Simulation summary

SnMg2SiAs4 (I-4), -2% (100) biaxial strain by PET-MAD-S 1.6 (machine-learned potential) -> volume 25.1 Å³/atom
SeO2 (P42/mbc), at 3 GPa by r2SCAN+D3(BJ) -> volume 13.4 Å³/atom [experiment: SeO2 (P42/mbc) at ambient pressure: volume 14.58 Å³/atom (139 K, diffraction)]
Al2CoCu2Nb (Pmma), uniaxial strain ∥ [010]: +2% by DFT (LDA) -> volume 12.6 Å³/atom
Ni4Hf3Si4 (Immm) by DFT-PBEsol -> volume 13.7 Å³/atom